DFT results

Compound	Space group	System	Functional	Volume per atom [Å³ per atom]	lab value
orthorhombic Ti-Nb-Ga compound TiNb6Ga	Amm2	-	r2SCAN	17.5	-
hexagonal Ti-Pt-Co-Al compound Ti3Pt2CoAl3	P-62m	-	mBEEF	14.8	-
trigonal yttrium oxytelluride	P-3m1	-	HSE06	18.8	-
tetragonal gold silicide Au4Si	I-42m	uniaxial [110] strain of -3%	r2SCAN	17.9	-
rhombohedral cadmium zinc selenide Cd3ZnSe4	R3m	-	r2SCAN	27.3	-
Pd3TeS3Se2	P3m1	-	rVV10	20.2	-
trigonal Ca1 I1 N1 Sr1	P-3m1	-	rev-vdW-DF2	24.5	-
omega-tungsten diboride	-	-	HISS	9.0	volume 8.91 Å³/atom (diffraction)
Sr3SeTe2	P-3m1	-	r2SCAN	35.3	-
triclinic Ge1 O12 Si2 Sn1 Sr4	P1	-	MACE-MPA-0 (machine-learned potential)	15.7	-
cubic Pd-Ag-Zn compound Pd2AgZn	Fm-3m	8 GPa	r2SCAN	14.3	-
trigonal calcium magnesium vanadium iodide CaMgVI6	P312	-	PET-OMat-S+D3(BJ) (machine-learned potential)	34.5	-
tetragonal Y-Mo-Al compound YMo2Al4	I4/mmm	-	r2SCAN	17.2	-
LaPtIn3	I4mm	-	HISS	24.7	-
orthorhombic Zr-Pd-Au compound Zr4PdAu	Cmmm	-	r2SCAN+SOC	20.6	-
tetragonal La-In-Ga compound La2InGa	P4/mmm	-	PBEsol	27.5	-
zinc-blende GaN	F-43m	at 12 GPa	GFN1-xTB (tight binding)	11.7	GaN (P63mc) at ambient pressure: volume 11.52 Å³/atom (diffraction)
MgZr3Ir2NiAl2	Amm2	-	PET-OMat-S (machine-learned potential)	17.4	-
trigonal Hf6 N2 O1	P-31m	7.5 GPa	r2SCAN+rVV10	14.6	-
hexagonal WSi2	P6222	-0.8% uniaxial strain along [11-20]	N12	13.4	unstrained WSi2 (I4/mmm): volume 13.48 Å³/atom (diffraction)
tetragonal Ag2 K1 P1 Se4	I-42m	-	PBEsol+D3(BJ)	23.7	-
rhombohedral Al1 As1 Ga1 N1	R3m	-	HISS	16.0	-
rhombohedral indium bismuth selenide In2BiSe	R-3m	-	PBEsol	27.1	-
tetragonal iron copper sulfide FeCu4S4	I-42m	1.5 GPa	PET-OMat-S (machine-learned potential)	16.4	-